rock-salt ZnO (space group Fm-3m, #225), -0.5% biaxial strain parallel to (001) / rigid-ion Morse (force field) (remark: without LO-TO splitting) / highest Γ-point phonon frequency: 351 1/cm; vs experimental value: unstrained ZnO (P63mc): highest zone-centre phonon 551.7 cm⁻¹ (single crystal, 10 K, inelastic neutron scattering)
2H-WS2 (space group P63/mmc, #194), +3% biaxial strain in (0001), no Poisson relaxation / LDA (VWN) / hole effective mass (harmonic mean over directions): 0.624 m_e; vs experimental value: WS2 (single layer, P63/mmc): hole mass 0.4 m_e (monolayer, film, 110 K, ARPES)
trigonal SnPb5C4Ge2 (space group P3m1, #156), external pressure of 2 GPa / PBEsol / mean atomic volume: 20.7 A^3/atom
orthorhombic Zr2TaNb2N5 (space group Imm2, #44) / PBE / mean atomic volume: 11.3 A^3/atom
Hg4SSe2Te (space group Cm), on the lattice of Pb4SSe2Te / PBE / calculated electronic band gap: 0.00 eV
cubic MgAg6Cl8 (space group Fm-3m, #225), +1.6% biaxial strain parallel to (110) / PBEsol / mass density: 4.914 g/cm3 / average nearest-neighbor distance: 2.616 angstrom / smallest first-neighbour distance of chlorine: 2.518 angstrom / longest Cl–X distance (X = first-shell neighbor): 2.818 angstrom / εzz (z normal to the (110) plane): -2.219 %
monoclinic ordered Ge0.25Si0.75O2 (space group C2/m, #12), +1.5% biaxial strain parallel to (010) / rigid-ion Morse (force field) / E_strained − E_unstrained: 4.706 meV/atom / mean in-plane normal stress in the tension-positive convention: 5.590 GPa
orthorhombic VWSi4 (space group Cmmm, #65), uniaxial strain ε = -1% along [100] / r²SCAN / density of states within about 0.2 eV of the Fermi energy: 0.302 states/eV per atom / E_strained − E_unstrained: 1.870 meV/atom / uniaxial stress (tension positive): -4.565 GPa
L21 AuCuZn2 / PBE / mean atomic volume: 14.6 A^3/atom; vs experimental value: volume 14.38 Å³/atom (diffraction)
rhombohedral ordered Sn0.3Si0.7 (space group R3m, #160), uniaxial strain ε = +3% along [11-20] / PBEsol / calculated electronic band gap: 0.00 eV
tetragonal Si3GeSn2 (space group I-4m2, #119), under +2.25% shear between [001] and [110] / HSE06@PBE / calculated smallest direct gap: 0.720 eV
monoclinic Zn2As3I (space group C2/c, #15), uniaxial strain ε = -1.5% along [010] / PBE+D2 / calculated electronic band gap: 0.98 eV
orthorhombic SnGeS3Se (space group Ima2, #46) / PBE (remark: doubtful: it includes the strain energy of another functional's geometry) / formation energy: -0.20 eV/atom
hexagonal ordered TaAs0.5P0.5 (space group P-6m2, #187), uniaxial strain ε = +3% along [11-20] / SevenNet-0 (machine-learned potential) (remark: without LO-TO splitting) / highest Γ-point phonon frequency: 298 1/cm
trigonal ordered Ga0.5Al0.5P (space group P3m1, #156), uniaxial strain ε = +1% along [0001] / r²SCAN / me*: 0.29 m_e
tetragonal Pb2HfTaO6 (space group P4/mmm, #123) / PBEsol / mass density: 10.66 g/cm3 / average nearest-neighbor distance: 2.188 angstrom / length of lattice vector a: 4.079 angstrom / lattice parameter c: 8.144 angstrom / ⟨dNN⟩ (Ta site, 6-fold coordination): 2.022 angstrom
monoclinic Ti2TaVGe2Si6 (space group C2, #5), uniaxial strain ε = -3% along [010] / PET-OMat-S (machine-learned potential) / E_strained − E_unstrained: 11.00 meV/atom / uniaxial stress (tension positive): -8.507 GPa
α-GaPO4 / RPBE (remark: doubtful) / hole effective mass (harmonic mean over directions): 6.023 m_e
3C-SiC, -0.5% biaxial strain parallel to (111) / Tersoff (force field) / E_strained − E_unstrained: 0.970 meV/atom / mean in-plane normal stress in the tension-positive convention: -3.111 GPa
orthorhombic Sr2LaNbO6 (space group Pmm2, #25), +1.5% biaxial strain parallel to (001) / PBE0@PBE / calculated electronic band gap: 4.74 eV
cubic LuRh3C (space group Pm-3m, #221) / r²SCAN / mean atomic volume: 14.1 A^3/atom
rhombohedral CdI2 (space group R-3m, #166), external pressure of 3 GPa / rev-vdW-DF2 / mean atomic volume: 32.2 A^3/atom; vs experimental value: CdI2 (P3m1) at ambient pressure: volume 35.47 Å³/atom (diffraction)
orthorhombic ordered Mg0.25Zn0.75O (space group Amm2, #38), uniaxial strain ε = -1% along [100] / PBEsol / longest Zn–X distance (X = first-shell neighbor): 2.018 angstrom / mean ε_trans: 0.464 %
Li2TeO3 (space group Cc) / PBE / me*: 0.96 m_e
rhombohedral Ga6PAs4Sb (space group R3, #146) / PBE / mass density: 4.990 g/cm3 / average nearest-neighbor distance: 2.464 angstrom / length of lattice vector a: 7.058 angstrom / lattice parameter c: 20.15 angstrom / ⟨dNN⟩ (Ga site, 4-fold coordination): 2.506 angstrom
Hf2SnSiO8 (space group Cmm2), +0.75% biaxial strain in the (010) plane / PBE / calculated smallest direct gap: 2.606 eV
tetragonal ordered Ge0.5Sn0.5O2 (space group P-4m2, #115), fixed HfSnO4 cell / HSE06@PBE / calculated smallest direct gap: 1.136 eV
trigonal InGaAlN3 (space group P3m1, #156), external pressure of 3 GPa / PBE / ΔV/V0: -1.819 %
tetragonal V2CrO6 (space group I-42m, #121) / MACE-MPA-0 (machine-learned potential) (remark: without LO-TO splitting) / highest Γ-point phonon frequency: 911 1/cm
monoclinic HfMo3N4 (space group P2/m, #10), under +6.75% shear between [001] and [010] / SevenNet-0 (machine-learned potential) / E_strained − E_unstrained: 16.50 meV/atom / τ: 7.492 GPa
TiN (space group Fm-3m), on the lattice of VN / PBEsol / elastic stiffness constant C44: 188.0 GPa / Poisson's ratio from the Hill-averaged bulk and shear moduli: 0.258 / longitudinal sound velocity vl (polycrystalline): 11.39 km s⁻¹ / transverse sound velocity vt of the polycrystalline aggregate: 6.503 km s⁻¹ / Debye temperature derived from elastic moduli: 1054 K; vs experimental value: unstrained TiN (B1, Fm-3m): Debye temperature 636 K (calorimetric, computed per mole of metal atoms, not per mole of all atoms, low-temperature specific heat); unstrained TiN (Fm-3m): Poisson's ratio 0.22, longitudinal speed of sound 9.4 km/s (Brillouin scattering), transverse speed of sound 5.72 km/s (Brillouin scattering); unstrained TiN (cubic, Fm-3m): C44 170 GPa
rock-salt LiCl (space group Fm-3m), -2% biaxial strain in the (110) plane / LDA / lowest q = 0 optical phonon frequency ν_opt (minus sign if imaginary): 232.0 1/cm